Computed values

Ge<sub>2</sub>SbAlTe<sub>5</sub> [P3m1] was studied in DFT-LDA, where its formation enthalpy equals -0.2 eV per atom.
yttrium nickelate [Pnma] was studied in DFT (PBE), where its net spin moment equals 0.2 μB/atom.
Within RPBE, WMoO<sub>6</sub> [Cmm2] (started as Cmm2 (form 1)) (remark: doubtful: it includes the strain energy of another functional's geometry) is found to have a formation enthalpy of -1.9 eV per atom.
LaNiLi [P-62m] was studied in PET-OMat-S (machine-learned potential), where its volume per atom equals 20 Å3/atom.
Co<sub>2</sub>Pt<sub>3</sub>Si<sub>10</sub> [I4/mmm] (-1.2% biaxial strain in the (001) plane) was studied in r2SCAN meta-GGA, where its near-Fermi-level density of states (DOS, window half-width ≈ 0.4 eV) equals 0.164 states/eV per atom, its strain energy equals 2.332 meV per atom and its mean in-plane normal stress in the tension-positive convention equals -2.075 GPa.
ZrTi3MoN5 [R3m] was studied in DFT (PBEsol), where its unit-cell parameter a equals 3.022 Å, its cell parameter along the c axis equals 37.52 Å, its mass density equals 6.727 g/cm^3, its ⟨d<sub>NN</sub>⟩ equals 2.129 Å, its minimum first-shell coordination distance d<sub>min</sub> of Zr equals 2.222 Å and its first-shell Zr bond distance (max.) equals 2.240 Å.
rocksalt copper(I) chloride was studied in GW (G0W0 from PBEsol), where its computed band gap equals 1.5 eV. In experiments on CuCl (zincblende, F-43m), the band gap is 3.4 eV.
Within PET-OMat-S (machine-learned potential), HfZr<sub>2</sub>S<sub>6</sub> [Immm] is found to have a volume per atom of 20 Å3/atom.
zinc chromite [I4<sub>1</sub>/amd] was studied in rigid-ion Morse (force field) (remark: doubtful), where its K<sub>0</sub> equals 197 GPa. As measured, ZnCr2O4 (spinel, Fd-3m) has a bulk modulus of 183.1 GPa.
Within PBE+U, Gd<sub>2</sub>Ru<sub>12</sub>As<sub>7</sub> [P-3] is found to have a unit-cell parameter a of 9.844 Å and a cell parameter along the c axis of 3.987 Å.
Within DFT (PBE), In<sub>2</sub>PAs [Cm] (remark: doubtful) is found to have a θ<sub>D</sub> from elastic constants of 253.8 K.
Within DFT (PBE), paratellurite (tellurium dioxide) is found to have a frequency of the lowest Γ-point optical mode (negative values denote imaginary frequencies) of 57.70 cm^-1, an ε<sub>∞</sub> (isotropic average) of 5.603, a long-wavelength refractive index n<sub>∞</sub> averaged over polarisation directions of 2.367 and a double refraction (n<sub>e</sub> − n<sub>o</sub>) of 0.151. In experiments on it, the electronic permittivity is 5.38 (alpha, tetragonal paratellurite, single crystal, along c, 300 K, FT-IR reflectance), the refractive index is 2.35 and the size of the birefringence is 0.16 (paratellurite, single crystal, at 589 nm).
WMoS<sub>2</sub>Se<sub>2</sub> [P3m1] (-1% biaxial strain in the (0001) plane) was studied in GFN1-xTB (tight binding), where its computed band gap equals 0.6 eV. When WMoS2Se2 (alloy, P63/mmc) is measured, the optical gap is 1.74 eV (nanostructure, UV-Vis absorbance).
Within MACE-MPA-0 (machine-learned potential), Ga<sub>3</sub>AlAs<sub>4</sub> [Cm] (+1% biaxial strain in the (001) plane) is found to have a frequency of the lowest Γ-point optical mode (negative values denote imaginary frequencies) of 60.44 cm^-1.
Within PET-MAD-S 1.6 (machine-learned potential), GaAl<sub>7</sub>P<sub>8</sub> [Pm] is found to have a θ<sub>D</sub> from elastic constants of 524.3 K.
Within PET-OMAD-S (machine-learned potential), TiZrN2 [P4/mmm] is found to have a frequency of the lowest Γ-point optical mode (negative values denote imaginary frequencies) of 225.4 cm^-1.